Simulation summary

DFT (LDA) predicts that CoZr2 (I4/mmm, tetragonal) (remark: doubtful: it includes the strain energy of another functional's geometry) has a heat of formation of -0.2 eV per atom. Measurements on CoZr2 (I4/mcm) find a formation enthalpy of -79.19 kJ/mol (298 K, direct synthesis calorimetry).

DFT-PBEsol predicts that As2Mg2PSbSn2 (P1, triclinic) (superlattice period 2 + 2) has a hole effective mass m_h* harmonically averaged over directions of 0.121 m0.

MACE-MPA-0 (machine-learned potential) gives Si4TaV (P4/mmm, tetragonal) (superlattice period 1 + 1) a heat of formation of -0.4 eV per atom.

DFT-r2SCAN gives tetragonal barium peroxide an effective mass of electrons of 0.57 m0.